First-principles data

According to HSE06 hybrid DFT, cotunnite (PbCl2) in Pnma has a calculated bandgap energy of 4.81 eV. In experiments on it, the band gap is 4.86 eV (probably a direct gap, at an unstated temperature, from optical spectra, on microcrystals embedded in NaCl).
According to r2SCAN meta-GGA, Au2Pd3 in C2/m has a calculated bandgap energy of 0.00 eV.